{"compound": "Fe6CuSn4", "space_group": "R-3m", "system": "at 10 GPa", "method": "DFT (PBEsol)", "average volume per atom [A^3/atom]": 14.0}
{"compound": "Ba₂BiTaS₆", "space_group": "Fm3̄m", "system": "at 4 GPa", "method": "PBE0@PBE", "calculated Eg^dir [eV]": 2.541}
{"compound": "Al2SeS", "space_group": "P3m1", "system": "+0.8% biaxial strain in the (0001) plane", "method": "DFT-LDA", "calculated Eg^dir [eV]": 2.155}
{"compound": "CaGa₂", "space_group": "Fd3̄m", "method": "TPSS", "DOS within ~0.2 eV of EF [states/eV per atom]": 0.466}
{"compound": "InGaAl2O6", "space_group": "R3", "system": "-3.6% biaxial strain in the (0001) plane, other dimensions held", "method": "HSE06@PBE", "calculated Eg^dir [eV]": 5.311}
{"compound": "rubidium hydrogen sulfate", "space_group": "P2₁/c", "method": "DFT (PBE)", "remark": "doubtful: it includes the strain energy of another functional's geometry", "ΔEf [eV atom⁻¹]": -1.52, "experiment": "formation enthalpy -1145.2 kJ/mol, or -1.6956 eV/atom (298 K)"}
{"compound": "ordered Ga₀.₅Al₀.₅N", "space_group": "P3m1", "system": "-0.5% (0001) biaxial strain", "method": "SevenNet-l3i5 (machine-learned potential)", "total energy per atom referenced to zero strain [meV atom⁻¹]": 0.732, "mean in-plane stress (negative in compression) [GPa]": -2.116}
{"compound": "4H-Ge", "space_group": "P63/mmc", "system": "+2.25% biaxial strain in the (0001) plane", "method": "DFT (PBE)", "a-axis length [Å]": 4.167, "unit-cell edge length c [Å]": 13.23, "theoretical density [g/cm³]": 4.848, "mean nearest-neighbour (NN) spacing [Å]": 2.509, "distance from germanium to the closest atom in its first coordination shell [Å]": 2.495, "d_max from Ge to its first coordination shell [Å]": 2.535, "experiment": "unstrained Ge (4-layer polytype, P63/mmc): a = 3.99, c = 13.107 Å (powder X-ray diffraction refinement); unstrained Ge (diamond, Fd-3m): density 5.36 g/cm³ (293 K)"}
{"compound": "LaAg₂", "space_group": "P6/mmm", "method": "r2SCAN meta-GGA", "average volume per atom [A^3/atom]": 24.7}
{"compound": "Pd2Ni2GeSi3", "space_group": "Pm", "system": "-2.4% biaxial strain in the (010) plane", "method": "r2SCAN meta-GGA", "DOS within ~0.2 eV of EF [states/eV per atom]": 0.250}
{"compound": "molybdenum disulphide", "system": "2D sheet", "method": "DFT-LDA", "lowest optical phonon frequency at Γ (imaginary shown as negative) [cm-1]": 289.3}
{"compound": "ordered InP₀.₂As₀.₈", "space_group": "R3m", "method": "SevenNet-0+D3(BJ) (machine-learned potential)", "incompressibility [GPa]": 54}
{"compound": "IrCuAl₂", "space_group": "Cmme", "system": "+2.4% biaxial strain parallel to (010), zero out-of-plane strain", "method": "DFT (PBEsol)", "mean nearest-neighbour (NN) spacing [Å]": 2.572, "distance from iridium to the closest atom in its first coordination shell [Å]": 2.582, "d_max from Ir to its first coordination shell [Å]": 3.236}
{"compound": "silica", "space_group": "P6₄22", "system": "-2.4% biaxial strain parallel to (0001), zero out-of-plane strain", "method": "r2SCAN+rVV10", "electron effective mass m* [mₑ]": 0.53, "experiment": "SiO2 (amorphous): electron mass 0.5 m_e (film, tunnelling effective mass, thermally grown thin oxide, Fowler-Nordheim tunnelling)"}
{"compound": "delafossite copper scandium oxide", "space_group": "R3̄m", "system": "at 6 GPa", "method": "DFT (PBE)", "average volume per atom [A^3/atom]": 12.7, "experiment": "CuScO2 (R-3m) at ambient pressure: volume 12.75 Å³/atom (diffraction)"}
{"compound": "Ba₂Pd₇Hg₃O₁₄", "space_group": "C2/m", "system": "+2.4% strain applied along the [001] axis", "method": "DFT (PBE)", "a-axis length [Å]": 10.67, "unit-cell parameter b [Å]": 6.344, "unit-cell edge length c [Å]": 11.24, "theoretical density [g/cm³]": 8.058, "mean nearest-neighbour (NN) spacing [Å]": 2.097, "distance from mercury to the closest atom in its first coordination shell [Å]": 2.067}
{"compound": "ordered AlP₀.₇₅As₀.₂₅", "space_group": "Amm2", "method": "PET-OMAD-S (machine-learned potential)", "G_Hill [GPa]": 40.48, "Hill-averaged Young's modulus [GPa]": 103.7, "νH": 0.280, "estimated Vickers hardness (empirical correlation) [GPa]": 6.113, "polycrystalline longitudinal elastic wave velocity vl [km s⁻¹]": 6.981, "speed of sound (shear waves, polycrystal) [km s⁻¹]": 3.857}
{"compound": "Sn5S9Se", "system": "sheet", "method": "DFT (PBEsol)", "a-axis length [Å]": 3.663, "unit-cell parameter b [Å]": 31.68, "mean nearest-neighbour (NN) spacing [Å]": 2.575, "vertical distance between the top and bottom atoms [Å]": 3.205, "distance from selenium to the closest atom in its first coordination shell [Å]": 2.679, "d_max from Se to its first coordination shell [Å]": 2.693}
{"compound": "TaTi2C2Si", "space_group": "P3m1", "method": "MACE-MPA-0 (machine-learned potential)", "second-order elastic constant C44 [GPa]": 156.3, "νH": 0.232, "polycrystalline longitudinal elastic wave velocity vl [km s⁻¹]": 7.317, "speed of sound (shear waves, polycrystal) [km s⁻¹]": 4.324, "ΘD (elastic) [K]": 618.3}
{"compound": "MgAl3B8", "space_group": "Fmmm", "method": "optB88-vdW", "DOS within ~0.4 eV of EF [states/eV per atom]": 0.107}
{"compound": "lead metaniobate", "space_group": "R3", "system": "+0.5% (0001) biaxial strain", "method": "GLLB-SC", "calculated bandgap [eV]": 4.76}
{"compound": "Mg₂ScV", "space_group": "Pmmm", "system": "FM spin arrangement", "method": "DFT (PBE)", "incompressibility [GPa]": 56}
{"compound": "AuNi₂", "space_group": "I4/mmm", "method": "r2SCAN meta-GGA", "DOS within ~0.2 eV of EF [states/eV per atom]": 0.935, "⟨vF⟩ [10⁵ m/s]": 3.256, "spin polarization P close to the Fermi level [%]": -66.07, "largest atomic spin magnetic moment [μB]": 0.710}
{"compound": "TaPt₃", "space_group": "Pm3̄m", "method": "r2SCAN meta-GGA", "remark": "without LO-TO splitting", "ω_max(Γ) [cm-1]": 159}